Computed values

compound; space group; system; method; result; experiment
S3 Se2 Ta2 Te3 W2; No. 156; -; rVV10; formation energy -0.50 eV per atom; -
Bi2S3; -; sheet; PBE+D3(BJ); ionization potential (IP) 6.42 eV; -
CsCl-type LiAg; -; -; DFT-PBE; Poisson's ratio (Hill) 0.349; -
Bi1 Li1 Te2; No. 141; -; PET-OMat-S (machine-learned potential); atomic volume 30.2 Å³ per atom; -
Hg2 Na1 Sr1; No. 225; -; DFT-PBE; formation energy -0.38 eV per atom; -
Cs1 Rb1 Se1; No. 129; (3+3) SL; PET-OMat-S (machine-learned potential); atomic volume 48.0 Å³ per atom; -
Pt; No. 139; -; EAM (force field); atomic volume 15.6 Å³ per atom; Pt (Fm-3m): volume 15.08 Å³/atom (diffraction)
O1 S1 Zr2; No. 187; -; DFT-PBEsol; atomic volume 14.6 Å³ per atom; -